## Ag (silver) (space group Im-3m)
GGA-PBE results
atomic volume: 17.9 Å3/atom
measured: Ag (Fm-3m): volume 16.87 Å³/atom (diffraction)

## CuSbSe2 (copper antimony diselenide) (space group Immm)
PBE+D3(BJ) results
atomic volume: 26.8 Å3/atom